Calculated properties

compound & symmetry & case & observed & functional & remark & result \\
\hline
ordered Cd₀.₇₅Hg₀.₂₅S & P3m1 & +2% uniaxial deformation along [112̄0], cell otherwise fixed & - & DFT-r2SCAN & - & hole effective mass (harmonic mean over directions) 0.316 m₀; strain-induced change in total energy 2.260 meV/atom; tension-positive uniaxial stress 1.635 GPa \\
ordered W₀.₅Mo₀.₅Te₂ & - & sheet & - & HSE06@PBE & - & computed band-gap energy 1.55 eV \\
AgNiBiBr & R3m & at 4.5 GPa & - & DFT-PBE & - & mean atomic volume 21.8 A^3/atom \\
W2MoC3 & P-6m2 & +1% uniaxial strain along [11-20] & - & DFT-r2SCAN & - & cell parameter along the c axis 8.492 Å; density ρ 13.18 g/cm^3; average distance from each atom to its closest neighbor 2.198 Å; minimum distance from Mo to its nearest neighbors 2.198 Å; maximum first-shell bond length around molybdenum 2.206 Å; average transverse strain -0.209 % \\
H₂NbSc & Pmmm & ε_[100] = +0.8%, uniaxial & - & DFT-PBE & - & mean atomic volume 11.7 A^3/atom \\
FMnO₄Sr₃ & Cc & - & - & PBE+U & - & ΔH_f -2.95 eV atom⁻¹ \\
AgGa₂Li & Fm3̄m & - & - & SevenNet-l3i5 (machine-learned potential) & - & min. optical phonon freq. at Γ (imag. as negative) 74.33 cm^-1 \\
GeSi₂ & C2/m & - & - & DFT (LDA) & - & mean atomic volume 20.2 A^3/atom \\
As₄Li₇Nb & C2/c & - & - & DFT (LDA) & doubtful & hole effective mass (harmonic mean over directions) 0.940 m₀ \\
CuKN₂V & P4̄m2 & biaxial ε_∥ = -0.5%, (001) plane & - & SevenNet-0 (machine-learned potential) & - & strain-induced change in total energy 0.341 meV/atom; average in-plane stress (tensile positive) -0.724 GPa \\
MoS₄Ti & Pm & in the WMoS₄ lattice & - & optB88-vdW & - & density of states within about 0.2 eV of the Fermi energy 0.567 states/eV per atom \\
BiBrNi₂ & P4̄m2 & - & - & LDA (VWN) & - & computed band-gap energy 0.00 eV \\
zircon-type ScPO4 & I41/amd & - & volume 10.43 Å³/atom (diffraction) & PET-MAD-S 1.6 (machine-learned potential) & - & mean atomic volume 10.5 A^3/atom \\
AlGa₂InSb₄ & Pmm2 & -1.5% uniaxial deformation along [100], cell otherwise fixed & - & DFT-PBEsol & - & computed E_g^dir 0.181 eV \\
CuPtSn₂ & Pnnm & biaxial ε_∥ = -1.5%, (001) plane & - & DFT-PBE & - & unit-cell parameter a 5.215 Å; lattice parameter b 7.003 Å; cell parameter along the c axis 4.320 Å; density ρ 10.44 g/cm^3; average distance from each atom to its closest neighbor 2.660 Å; minimum distance from Pt to its nearest neighbors 2.607 Å \\
ordered Cd₀.₅Zn₀.₅O & P3m1 & -3% uniaxial deformation along [0001], cell otherwise fixed & - & SevenNet-l3i5 (machine-learned potential) & - & min. optical phonon freq. at Γ (imag. as negative) 31.95 cm^-1 \\